PBE+D2 predicts that γ-Si<sub>3</sub>N<sub>4</sub> (space group Fd-3m) has a calculated band-gap energy of 3.44 eV. Experimentally, Si3N4 (Fd-3m) has a band gap of 5.05 eV.
EAM (force field) gives the (110) surface of WMo3 (space group Cmme) (3.9 Å film) a γ<sub>surf</sub> of 2.68 J m-2.
MACE-MPA-0 (machine-learned potential) gives Hf2TiSnO8 (space group P2) a heat of formation of -3.08 eV per atom.
MACE-MPA-0 (machine-learned potential) gives cubic Co<sub>3</sub>Cu (space group Pm-3m) a G<sub>H</sub> of 88.85 GPa, a polycrystalline Young's modulus (Hill) of 229.7 GPa, a max. Γ phonon freq. (computed cell) of 239.9 cm⁻¹, an enthalpy of mixing ΔH<sub>mix</sub> with respect to pure Fm-3m cobalt and Fm-3m copper of 124.4 meV/atom, a Hill-averaged Poisson ratio of 0.293 and a polycrystalline longitudinal elastic wave velocity v<sub>l</sub> of 5.828 km s⁻¹.
PBE+D3(BJ) gives S substituting for N (next to 4 Ge) in SnGe5N8 (space group R-3m) (1 in 16) a calculated largest gap near E<sub>F</sub> of 0.793 eV and a calculated energy gap between occupied and unoccupied states of 0.000 eV.
PBEsol predicts that the (010) surface of W2MoGe3Si3 (space group Cm) (7.0 Å film) (remark: doubtful: it includes the strain energy of another functional's geometry) has a γ<sub>surf</sub> of 2.23 J m-2.
PBE gives NbMoAs4 (space group C2/m) an atomic volume of 16.6 Å^3/atom.
PBEsol gives orthorhombic RuCoAl (space group Cmcm) a calculated band-gap energy of 0.00 eV.
SevenNet-l3i5 (machine-learned potential) gives a sheet of Al2Ga2Te2SeS an enthalpy of mixing from the two-dimensional end members Ga<sub>4</sub>Te<sub>2</sub>SeS and Al<sub>4</sub>Te<sub>2</sub>SeS of the same structure type of -14.61 meV/atom.
PBE gives tetragonal ordered Rb<sub>0.75</sub>Na<sub>0.25</sub>O<sub>3</sub> (space group I-42m) an atomic volume of 18.6 Å^3/atom.
LDA gives Cd substituting for Al in AgAlO2 (space group P63/mmc) (1 in 8) a calculated largest gap near E<sub>F</sub> of 1.147 eV and a calculated energy gap between occupied and unoccupied states of 0.000 eV. Experiment gives undoped AgAlO2 (β, cristobalite type) a band gap of 2.83 eV.
PBEsol gives the (100) surface plane of monoclinic La<sub>4</sub>N<sub>3</sub>H<sub>3</sub> (space group P2/m) (t<sub>film</sub> = 6.0 Å) a calculated band-gap energy of 1.56 eV.
PET-MAD-S 1.6 (machine-learned potential) predicts that rhombohedral Cd<sub>2</sub>AsCl (space group R3m) has a G<sub>H</sub> of 11.45 GPa, a polycrystalline Young's modulus (Hill) of 30.90 GPa, a second-order elastic constant C<sub>11</sub> of 70.26 GPa, a second-order elastic constant C<sub>12</sub> of 41.46 GPa, a second-order elastic constant C<sub>13</sub> of 17.17 GPa and a second-order elastic constant C<sub>33</sub> of 39.61 GPa.
SevenNet-0 (machine-learned potential) gives a neutral aluminum vacancy (VAl) in rhombohedral ordered InAl<sub>0.5</sub>Ga<sub>0.5</sub>O<sub>3</sub> (space group R3) (40-atom simulation cell, with respect to the elemental phases) a defect formation enthalpy ΔH<sub>f</sub> of 11.04 eV.
PBEsol predicts that tetragonal BaPbHf<sub>2</sub>O<sub>6</sub> (space group I4mm) has an atomic volume of 14.3 Å^3/atom.
MACE-MPA-0 (machine-learned potential) predicts that Pb3Cd2SeTe4 (space group R-3m) has a heat of formation of -0.41 eV per atom.
PET-OMat-S (machine-learned potential) gives GaAlPSb (space group R3m) a G<sub>H</sub> of 31.24 GPa, a polycrystalline Young's modulus (Hill) of 79.04 GPa, a second-order elastic constant C<sub>11</sub> of 98.58 GPa, a second-order elastic constant C<sub>12</sub> of 33.08 GPa, a second-order elastic constant C<sub>13</sub> of 30.97 GPa and a second-order elastic constant C<sub>33</sub> of 118.3 GPa.
HSE06@PBE gives the (110) surface plane of orthorhombic Li<sub>2</sub>SiO<sub>3</sub> (space group Cmc2<sub>1</sub>) (t<sub>film</sub> = 13.7 Å) a calculated direct band gap of 6.452 eV.
PBE predicts that the (110) surface plane of orthorhombic ordered Zr<sub>0.5</sub>Ti<sub>0.5</sub>O<sub>2</sub> (space group Pmc2<sub>1</sub>) (t<sub>film</sub> = 3.6 Å) (remark: doubtful: it includes the strain energy of another functional's geometry) has a γ<sub>surf</sub> of 0.41 J m-2.
PBE gives N substituting for C (site 1 of 4) in 8H-SiC (space group P63mc) (12.5% N) an a-axis length of 3.094 angstrom, a unit-cell edge length c of 20.08 angstrom, a mean dopant-site bond length (CN = 4) of 1.900 angstrom and a change in cell volume per atom of -0.895 %.
SevenNet-0 (machine-learned potential) gives the (100) surface plane of tetragonal PbSnSe<sub>2</sub> (space group P4/nmm) (t<sub>film</sub> = 6.5 Å) a γ<sub>surf</sub> of 0.34 J m-2.
PBE+D3(BJ) predicts that cadmium on the indium site (CdIn) in hexagonal ordered In<sub>0.5</sub>Ga<sub>0.5</sub>Te (space group P-6m2) (1 in every 8 substituted) (remark: doubtful) has a total spin moment m<sub>s</sub> of the cell of 0.325 μ_B and a highest spin moment of any atom of 0.008 μ_B.
revPBE predicts that arsenic on the tin site (AsSn) in tetragonal ordered Sn<sub>0.25</sub>Si<sub>0.75</sub> (space group P-4m2) (1 in every 8 substituted) has a calculated energy gap between occupied and unoccupied states of 0.000 eV.
MACE-MPA-0 (machine-learned potential) predicts that Ga3N2As (space group Imm2) has an atomic volume of 15.0 Å^3/atom.